Computed values

We ran r2SCAN+rVV10 on andradite garnet Ca₃Fe₂Si₃O₁₂ (remark: in its own antiferromagnetic order) and found that its net magnetization is 0.00 Bohr magnetons per atom.
When Li₂In₂SiS₆ (space group Cc) is calculated with PBE+D3, the ΔEf is -0.91 eV/atom.
In the lab, KB6 (Pm-3m) shows a = 4.233 Å (cubic). When KB₆ (space group Pm3̄m) is calculated with GGA-PBEsol, the lattice parameter along the a axis is 4.199 angstrom.
Experiment gives Ba2SmInSe5 (Cmc21) a = 4.287, b = 18.805, c = 13.25 Å (153 K, diffraction, on the paper's own axes). We ran AM05 on Ba2SmInSe5 (space group Cmc21) and found that its lattice parameter along the a axis is 4.284 angstrom, its cell parameter along the b axis is 18.955 angstrom and its c is 13.256 angstrom.